With r²SCAN+rVV10, we obtain for a (110) slab of MgHfNiZn intermetallic (No. 216) (t_film = 11.1 Å) a work function of 4.2 eV.

With DFT-PBEsol, we obtain for a neutral vacancy on the antimony sublattice (site 1 of 2) in B2PSb (No. 160) (simulation box of 32 atoms) (remark: doubtful: the moment doesn't fit the electron count, so bands are partly filled on this k-mesh) a net spin moment of the cell of 0.556 μB and a largest spin moment on one atom of 0.178 μB.

With DFT-r2SCAN, we obtain for the hafnium cobalt silicide HfCo6Si6 (No. 191) a formation energy of -0.5 eV/atom.

With HISS, we obtain for substitutional palladium on the magnesium site in magnesium oxide MgO2 (No. 205) (substitution level 1/16) a calculated widest gap near the Fermi level of 4.614 eV, a calculated gap between filled and empty levels of 4.614 eV, a net spin moment of the cell of 2 μB and a largest spin moment on one atom of 1.469 μB. In the lab, MgO2 (Pa-3) shows an optical gap of 4.41 eV (nanostructure, UV-Vis absorption).

With DFT-r2SCAN, we obtain for Zr4CoAg intermetallic (No. 124) a formation energy of -0.1 eV/atom.

Calculations on substitutional magnesium on the silver site in silver manganese fluoride Ag2MnF5 (No. 15) (substitution level 1/8) with MS0 yield a net spin moment of the cell of 1 μB and a largest spin moment on one atom of 4.610 μB.

With DFT-PBEsol, we obtain for Rb3O4F (No. 139) a formation energy of -1.3 eV/atom.

Calculations on a (001) slab of scandium silver selenide ScAgSe2 (No. 19) (t_film = 13.1 Å) with vdW-DF-cx yield a calculated band gap of 0.9 eV.